{"formula": "RbO4Cl", "sg": "F-43m", "xc": "GGA-PBE", "volume [Å3/atom]": 20, "measured": "volume 18.65 Å³/atom (diffraction)"}
{"formula": "CuZnO2", "sg": "P3m1", "case": "P = 10 GPa", "xc": "GGA-PBEsol", "volume [Å3/atom]": 11}